DFT results

CaW2O6 (space group Imma), ISPIN = 1 by DFT-HSE06 => average volume per atom 12.9 Å³ per atom
Y3ZnC3 (space group Pmma) by r²SCAN+D4 => average volume per atom 17.7 Å³ per atom
Hf3NiSi3 (space group C2/m) by DFT-r2SCAN => average volume per atom 15.9 Å³ per atom
Zr3TiAs4 (space group Pm-3m) by DFT-r2SCAN => average volume per atom 19.9 Å³ per atom
NaMg6GaO8 (space group P4/mmm) by DFT-r2SCAN => average volume per atom 9.5 Å³ per atom
Mg2TiO4 (space group P4322) by DFT-r2SCAN => average volume per atom 10.7 Å³ per atom
Ag, ISPIN = 1 by r²SCAN+rVV10 => average volume per atom 16.9 Å³ per atom; vs measured: Ag (Fm-3m): volume = 17.06 Å³/atom (diffraction)
PuNiC2 (space group Amm2) by DFT-r2SCAN => average volume per atom 12.7 Å³ per atom
rocksalt MgSe (space group Fm-3m) by r²SCAN+rVV10 => average volume per atom 20.2 Å³ per atom
InZr4N3 (space group P63/mmc) by DFT-PBEsol => average volume per atom 14.4 Å³ per atom
Sr2Pt3In4 (space group P-62m) by DFT-r2SCAN => average volume per atom 23.7 Å³ per atom
GaSe2 (space group Fdd2) by DFT-r2SCAN => average volume per atom 24.9 Å³ per atom
C5H8O4 (space group P21/c) by r²SCAN+rVV10 => average volume per atom 9.1 Å³ per atom; vs measured: volume = 9.66 Å³/atom (90 K, diffraction)
Sr3Ni7N4 (space group Immm) by DFT-r2SCAN => average volume per atom 15.8 Å³ per atom
Ba4Cu40P16N (space group P1), ISPIN = 1 by DFT-r2SCAN => average volume per atom 14.2 Å³ per atom
La2AgN (space group Cmcm) by r²SCANh => average volume per atom 22.8 Å³ per atom
Cd3ZnTe4 (space group I-42m) by r²SCAN+rVV10 => average volume per atom 32.8 Å³ per atom
Hf2AlSi2 (space group P4/mbm) by r²SCAN+rVV10 => average volume per atom 16.5 Å³ per atom
YBi7In8O24 (space group P1) by r²SCANh => average volume per atom 13.8 Å³ per atom
Rb4BiAsI10O30 (space group C2) by r²SCANh => average volume per atom 17.5 Å³ per atom
Nb3B4 (space group Immm) by DFT-r2SCAN => average volume per atom 10.5 Å³ per atom; vs measured: volume = 10.97 Å³/atom (diffraction)
Ca3PtZn2 (space group Pnma) by DFT-r2SCAN => average volume per atom 25.9 Å³ per atom
BaTi4O6 (space group P4/mmm) by DFT-r2SCAN => average volume per atom 12.0 Å³ per atom
TiTaN (space group Pmn21) by DFT-PBEsol => average volume per atom 12.5 Å³ per atom
SrLa2O4 (space group Fd-3m) by r²SCAN+rVV10 => average volume per atom 19.4 Å³ per atom
Na2TeO4 (space group Pbcn) by r²SCAN+rVV10 => average volume per atom 12.7 Å³ per atom; vs measured: volume = 13.22 Å³/atom (diffraction)
ScPS4 (space group P-1) by r²SCAN+rVV10 => average volume per atom 22.0 Å³ per atom
manganostibite (Mn7SbO8(AsO4)) by r²SCAN+U => average volume per atom 12.2 Å³ per atom; vs measured: volume = 11.87 Å³/atom (diffraction)
Mg4GeN4 (space group P-1) by DFT-HSE06 => average volume per atom 11.5 Å³ per atom
Zr2Ir (space group Pnma) by DFT-r2SCAN => average volume per atom 20.5 Å³ per atom
AlSb15Br48 (space group Cm) by HSE06+D3 => average volume per atom 32.1 Å³ per atom
LiMgF3 (space group R3c) by DFT-r2SCAN => average volume per atom 9.9 Å³ per atom